DFT results

We ran r²SCAN on MnIn12 [Im-3, no. 204] and found that its calculated energy band gap is 0.00 eV.
When ilmenite-type ZnSnO3 [R-3] is calculated with HSE, the calculated energy band gap is 3.37 eV. Experimentally, ZnSnO3 (R-3) has a band gap of 3.7 eV (powder, optical absorption).
We ran HISS on FePd4Au [Pmmm, no. 47] and found that its calculated energy band gap is 0.00 eV.
We ran DD-r²SCANH on KCuO2 [Cmcm, no. 63] and found that its calculated energy band gap is 4.26 eV.
We ran PBEsol0 on K2MgC2O6 [R-3m, no. 166] and found that its calculated energy band gap is 6.90 eV.
When Al3BAs4 [Pmm2, no. 25] (on the lattice of Al3BP4) is calculated with r²SCAN, the calculated energy band gap is 0.95 eV.
We ran HSE on CsNa2Au3 [P4/mmm, no. 123] and found that its calculated energy band gap is 0.00 eV.
We ran vdW-DF3-opt2 on chalcopyrite CuGaS2 [I-42d, no. 122] and found that its calculated energy band gap is 0.74 eV. When it is measured, the band gap is 2.43 eV (chalcopyrite, direct).
When In2Te5 [C2/m, no. 12] (+2.25% uniaxial strain along [010]) is calculated with DFT-LDA, the calculated energy band gap is 0.52 eV.
When Mn2FeHf3Sb6 [P-31m, no. 162] is calculated with mTASK, the calculated energy band gap is 0.00 eV.
We ran r²SCAN on V2In [I4/mmm, no. 139] (+3% uniaxial strain along [001], other dimensions held) and found that its calculated energy band gap is 0.00 eV.
We ran DD-RSH-CAM on Ga5AlP2As4 [R3, no. 146] and found that its calculated energy band gap is 1.75 eV.
We ran r²SCAN on AuCaSb [F-43m, no. 216] and found that its calculated energy band gap is 0.00 eV.
When CaMgAu2Zn [F222, no. 22] is calculated with HSE, the calculated energy band gap is 0.00 eV.
When Ga2AlP3 [Pmm2, no. 25] is calculated with HSE, the calculated energy band gap is 2.27 eV.
We ran BLYP on Hf2Al [P-62m] and found that its calculated energy band gap is 0.00 eV.
When InB3P4 [Cm] is calculated with OFR2, the calculated energy band gap is 0.00 eV.
We ran PBE0 on SnPtS2Se2 [C2/m, no. 12] and found that its calculated energy band gap is 1.69 eV.
When Pt7Ni2 [P-31m, no. 162] (+2.4% biaxial strain in the (11-20) plane) is calculated with HSE12s, the calculated energy band gap is 0.00 eV.
When Cd4SSe3 [Pm, no. 6] (+1.6% biaxial strain in the (001) plane, other dimensions held) is calculated with r²SCANh, the calculated energy band gap is 1.60 eV.
When PtAu3 [P4/mmm, no. 123] (on the lattice of NiAu3) is calculated with HSE12s, the calculated energy band gap is 0.00 eV.
We ran WC on Mg2TeSe [Pmc21] and found that its calculated energy band gap is 2.11 eV.
When Be2Ge2PAs3 [C2] is calculated with HSE, the calculated energy band gap is 1.31 eV.
When SiSn [P-6m2, no. 187] is calculated with MS2, the calculated energy band gap is 0.56 eV.